{"formula": "Na2CoS2", "sg": "Ibam, #72", "xc": "r2SCAN", "maximum on-site magnetic moment [μB]": 2.18, "μ_0M_s [T]": 0.00, "energy gain of the FM state over the most stable alternative spin configuration [meV per magnetic atom]": -125}
{"formula": "B2 VRu", "sg": "Pm-3m", "xc": "PBE", "maximum on-site magnetic moment [μB]": 0.57, "μ_0M_s [T]": 0.25, "modulus of the electron spin polarization P(E_F) [%]": 48, "energy gain of the FM state over the most stable alternative spin configuration [meV per magnetic atom]": 5}
{"formula": "Ni2MnSi", "sg": "Fm-3m", "xc": "r2SCAN", "maximum on-site magnetic moment [μB]": 3.58, "μ_0M_s [T]": 1.10, "modulus of the electron spin polarization P(E_F) [%]": 23, "energy gain of the FM state over the most stable alternative spin configuration [meV per magnetic atom]": 72}
{"formula": "LiMnAs", "sg": "P4/nmm", "xc": "r²SCAN+rVV10", "maximum on-site magnetic moment [μB]": 3.76, "μ_0M_s [T]": 0.00, "energy gain of the FM state over the most stable alternative spin configuration [meV per magnetic atom]": -494, "observed": "ordered moment 3.72 μB (for Mn, at 1.6 K, by neutron diffraction, on a powder)"}
{"formula": "LaAc2In", "sg": "P4/mmm, #123", "xc": "r²SCAN+rVV10", "remark": "the magnetic order is undecided", "maximum on-site magnetic moment [μB]": 0.17, "μ_0M_s [T]": 0.00, "modulus of the electron spin polarization P(E_F) [%]": 0.0, "energy gain of the FM state over the most stable alternative spin configuration [meV per magnetic atom]": -2}
{"formula": "MgVPt2", "sg": "P4/mmm, #123", "xc": "r2SCAN", "maximum on-site magnetic moment [μB]": 1.56, "μ_0M_s [T]": 0.00, "modulus of the electron spin polarization P(E_F) [%]": 0.0, "energy gain of the FM state over the most stable alternative spin configuration [meV per magnetic atom]": -81}
{"formula": "NiSeO4", "sg": "Cmcm, #63", "xc": "r²SCAN+rVV10", "maximum on-site magnetic moment [μB]": 1.65, "μ_0M_s [T]": 0.00, "energy gain of the FM state over the most stable alternative spin configuration [meV per magnetic atom]": -22}
{"formula": "Cs2PdP2", "sg": "Cmcm, #63", "xc": "r²SCAN+rVV10", "maximum on-site magnetic moment [μB]": 0.13, "μ_0M_s [T]": 0.00, "modulus of the electron spin polarization P(E_F) [%]": 0.0, "energy gain of the FM state over the most stable alternative spin configuration [meV per magnetic atom]": -10.8}
{"formula": "K2AgFeF6", "sg": "Fm-3m, #225", "xc": "r²SCAN+U", "maximum on-site magnetic moment [μB]": 4.05, "μ_0M_s [T]": 0.00, "energy gain of the FM state over the most stable alternative spin configuration [meV per magnetic atom]": -8}
{"formula": "CrSeI", "sg": "P42/mmc, #131", "xc": "r²SCAN+rVV10", "maximum on-site magnetic moment [μB]": 2.97, "μ_0M_s [T]": 0.45, "energy gain of the FM state over the most stable alternative spin configuration [meV per magnetic atom]": 8.7}
{"formula": "ordered Zr0.5Ti0.5Te", "sg": "P-3m1, #164", "xc": "r²SCAN+rVV10", "maximum on-site magnetic moment [μB]": 1.21, "μ_0M_s [T]": 0.00, "modulus of the electron spin polarization P(E_F) [%]": 0.0, "energy gain of the FM state over the most stable alternative spin configuration [meV per magnetic atom]": -81}
{"formula": "LiNiH2", "sg": "R-3m, #166", "xc": "r2SCAN", "remark": "the magnetic order is undecided", "maximum on-site magnetic moment [μB]": 0.13, "μ_0M_s [T]": 0.05, "modulus of the electron spin polarization P(E_F) [%]": 31, "energy gain of the FM state over the most stable alternative spin configuration [meV per magnetic atom]": 0.4}
{"formula": "BaFe2Al9", "sg": "P6/mmm, #191", "xc": "r2SCAN", "maximum on-site magnetic moment [μB]": 1.19, "μ_0M_s [T]": 0.00, "modulus of the electron spin polarization P(E_F) [%]": 0.0, "energy gain of the FM state over the most stable alternative spin configuration [meV per magnetic atom]": -29}
{"formula": "HfTiSi", "sg": "P4/nmm, #129", "xc": "r2SCAN", "maximum on-site magnetic moment [μB]": 0.62, "μ_0M_s [T]": 0.00, "modulus of the electron spin polarization P(E_F) [%]": 0.0, "energy gain of the FM state over the most stable alternative spin configuration [meV per magnetic atom]": -7.6}
{"formula": "CuNi4O5", "sg": "I4/m, #87", "xc": "r2SCAN", "maximum on-site magnetic moment [μB]": 1.57, "μ_0M_s [T]": 0.00, "energy gain of the FM state over the most stable alternative spin configuration [meV per magnetic atom]": -109}
{"formula": "Cu3NiS8", "sg": "R-3, #148", "xc": "r2SCAN", "maximum on-site magnetic moment [μB]": 1.17, "μ_0M_s [T]": 0.07, "modulus of the electron spin polarization P(E_F) [%]": 22, "energy gain of the FM state over the most stable alternative spin configuration [meV per magnetic atom]": 34}
{"formula": "Sc6RhTe2", "sg": "P-62m, #189", "xc": "r²SCAN+rVV10", "remark": "the magnetic order is undecided", "maximum on-site magnetic moment [μB]": 0.10, "μ_0M_s [T]": 0.06, "modulus of the electron spin polarization P(E_F) [%]": 14, "energy gain of the FM state over the most stable alternative spin configuration [meV per magnetic atom]": 2}
{"formula": "PbFeO3", "sg": "I4mm, #107", "xc": "r2SCAN", "maximum on-site magnetic moment [μB]": 3.51, "μ_0M_s [T]": 0.00, "observed": "PbFeO3 (charge-ordered orthorhombic perovskite superstructure, Cmcm): ordered moment 3.8 μB (for Fe, 2 K, neutron powder diffraction)"}
{"formula": "NiAs2O6", "sg": "P-31m, #162", "xc": "r²SCAN+U", "maximum on-site magnetic moment [μB]": 1.75, "μ_0M_s [T]": 0.00, "energy gain of the FM state over the most stable alternative spin configuration [meV per magnetic atom]": -6, "observed": "ordered moment 2.11 μB (for Ni)"}
{"formula": "CsCl-type TbZn", "xc": "r2SCAN", "remark": "4f moments left out", "maximum on-site magnetic moment [μB]": 0.08, "μ_0M_s [T]": 0.05, "modulus of the electron spin polarization P(E_F) [%]": 11, "observed": "saturation moment per atom 4.18 μB (CsCl type)"}
{"formula": "CoNiBeSi", "sg": "P4/nmm, #129", "xc": "r2SCAN", "maximum on-site magnetic moment [μB]": 0.71, "μ_0M_s [T]": 0.22, "modulus of the electron spin polarization P(E_F) [%]": 27, "energy gain of the FM state over the most stable alternative spin configuration [meV per magnetic atom]": 27}
{"formula": "Li2VO2", "sg": "P-3m1, #164", "xc": "r2SCAN", "maximum on-site magnetic moment [μB]": 2.15, "μ_0M_s [T]": 0.00, "energy gain of the FM state over the most stable alternative spin configuration [meV per magnetic atom]": -219}
{"formula": "TiFeGe", "sg": "F-43m", "xc": "r2SCAN", "remark": "the magnetic order is undecided", "maximum on-site magnetic moment [μB]": 1.99, "μ_0M_s [T]": 0.00, "modulus of the electron spin polarization P(E_F) [%]": 0.0, "energy gain of the FM state over the most stable alternative spin configuration [meV per magnetic atom]": -4}
{"formula": "beta-MnSe", "xc": "r²SCAN+rVV10", "maximum on-site magnetic moment [μB]": 4.23, "μ_0M_s [T]": 0.00, "energy gain of the FM state over the most stable alternative spin configuration [meV per magnetic atom]": -149}